Computed values

| crystal | symmetry | case | method | remark | result | observed |
|---|---|---|---|---|---|---|
| Al<sub>2</sub>AsIn<sub>2</sub>PSb<sub>2</sub> | Pmm2, no. 25 | - | DFT-PBE | - | maximum first-shell bond length around indium 2.806 angstrom | - |
| hexagonal GaInO<sub>3</sub> | - | - | HSE06+D3(BJ) | - | calculated E<sub>g</sub>^dir 3.474 eV | GaInO3 (β-Ga2O3 type, C2/m): band gap = 3.3 eV (approximate) |
| O<sub>4</sub>TaTi | P-4m2, no. 115 | - | PET-OMat-S (machine-learned potential) | without LO-TO splitting | ω<sub>max</sub>(Γ) 673 cm-1 | - |
| Bi<sub>2</sub>Na | Fd-3m, no. 227 | - | DFT-PBE | - | formation enthalpy -0.13 eV per atom | - |
| ordered Sn<sub>0.5</sub>Si<sub>0.5</sub>O<sub>2</sub> | Cmmm, no. 65 | -1% uniaxial strain along [100] | DFT-PBE | - | lowest zone-centre optic mode frequency (negative when imaginary) 136.8 cm-1; average high-frequency dielectric constant 4.134 | - |
| alpha-zinc(II) chloride | - | - | DFT-PBE | - | incompressibility 7 GPa | ZnCl2 (phase not stated): bulk modulus = 15.1 GPa (low-pressure phase) |
| As<sub>4</sub>Si<sub>3</sub> | Fd-3m, no. 227 | - | DFT (r2SCAN) | - | theoretical density 4.596 g/cm3; mean nearest-neighbor separation 2.434 angstrom; lattice parameter a 10.35 angstrom; mean bond length between the As site and its 4 nearest neighbours 2.474 angstrom | - |
| LiNbO3-type zinc tin trioxide | R3c, no. 161 | on the lattice of MnSnO3 | DFT-PBEsol | - | mean nearest-neighbor separation 2.038 angstrom; mean bond length between the Zn site and its 6 nearest neighbours 2.190 angstrom | - |
| 4H-carborundum | P6<sub>3</sub>mc, no. 186 | at 9 GPa | DFT-PBEsol | - | lowest zone-centre optic mode frequency (negative when imaginary) 188.2 cm-1; average high-frequency dielectric constant 7.065 | SiC (4-layer polytype, P63mc) at ambient pressure: electronic permittivity = 6.78 (along c, fit to measured refractive indices) |
| tantalum(V) oxide | Pmmn, no. 59 | - | DFT (r2SCAN) | doubtful: it includes the strain energy of another functional's geometry | formation enthalpy -3.10 eV per atom | Ta2O5 (phase not stated): formation enthalpy = -2090.9 kJ/mol (298 K) |
| ordered Ge<sub>0.5</sub>Si<sub>0.5</sub>C | P-6m2, no. 187 | - | rev-vdW-DF2 | - | formation enthalpy 0.56 eV per atom | - |
| GaBAs2 | P3m1 | - | DFT-PBE | - | calculated energy gap 0.00 eV | - |
| AlCuLa<sub>4</sub>O<sub>8</sub> | C2/m, no. 12 | - | DFT-PBEsol | - | volume 13.4 Å³ per atom | - |
| TaVO5 | Cmmm | - | DFT-PBE | - | theoretical density 4.212 g/cm3; mean nearest-neighbor separation 1.844 angstrom; lattice parameter a 7.348 angstrom; b-axis lattice constant 9.238 angstrom; cell parameter along the c axis 7.245 angstrom; mean bond length between the V site and its 5 nearest neighbours 1.845 angstrom | - |
| GePdPt<sub>7</sub>Si<sub>7</sub> | Pm, no. 6 | - | SevenNet-0 (machine-learned potential) | - | formation enthalpy -0.64 eV per atom | - |
| InNb<sub>6</sub>Tl | Pm-3, no. 200 | - | DFT-PBEsol | - | N(E) within ~0.2 eV of E<sub>F</sub> 1.503 states/eV per atom | - |
| AuAgPb2 | Fm-3m | - | DFT (r2SCAN) | - | N(E) within ~0.2 eV of E<sub>F</sub> 0.400 states/eV per atom; average Fermi velocity 8.743 10⁵ m/s | - |
| Ba2AlNbO6 | Fm-3m | - | MACE-MPA-0 (machine-learned potential) | - | volume 13.1 Å³ per atom | - |
| CGeSi<sub>2</sub> | P-4m2, no. 115 | +0.8% uniaxial strain along [110] | DFT-PBE | - | calculated energy gap 0.00 eV | - |
| CoGeNiSi | P2<sub>1</sub>, no. 4 | +2% uniaxial strain along [010] | DFT-PBEsol | - | maximum first-shell bond length around germanium 2.840 angstrom; average strain perpendicular to the loading direction -0.661 % | - |
| Cs2InSbBr6 | Fm-3m | -2% biaxial strain in the (111) plane | DFT-PBEsol | - | lattice parameter a 11.48 angstrom; theoretical density 4.320 g/cm3; mean nearest-neighbor separation 3.044 angstrom; min. In–1NN distance 2.948 angstrom; maximum first-shell bond length around indium 2.948 angstrom; perpendicular strain ε<sub>⊥</sub> along the (111) normal 3.228 % | - |
| cotunnite-type barium dibromide | - | - | DFT-PBEsol | - | maximum first-shell bond length around barium 3.704 angstrom | - |
| BaFe2ZrO6 | P4/mmm | - | DFT-PBEsol | - | N(E) within ~0.2 eV of E<sub>F</sub> 0.529 states/eV per atom; spin polarization near the Fermi level -63.35 %; largest local magnetic moment (spin contribution) 2.301 Bohr magnetons | - |
| AlAsIn<sub>2</sub>P<sub>2</sub> | P3m1, no. 156 | - | DFT-PBEsol | - | lattice parameter a 4.105 angstrom; cell parameter along the c axis 10.08 angstrom; theoretical density 4.442 g/cm3; mean nearest-neighbor separation 2.473 angstrom | - |